Ag2BiO3 (Pc): calculated and measured properties

### Volume
| source | value | notes |
|---|---|---|
| DFT (r2SCAN) | 15.22 Å³/atom | calculated |
| MACE-MPA-0 (machine-learned potential) | 15.89 Å³/atom | calculated |
| r2SCANh | 15.11 Å³/atom | calculated |
| DFT-PBEsol | 15 Å³/atom | calculated |
| SevenNet-0 (machine-learned potential) | 15.95 Å³/atom | calculated |
| hybrid DFT (HSE06) | 15.28 Å³/atom | calculated |
| expt. | 14.99 Å³/atom | diffraction |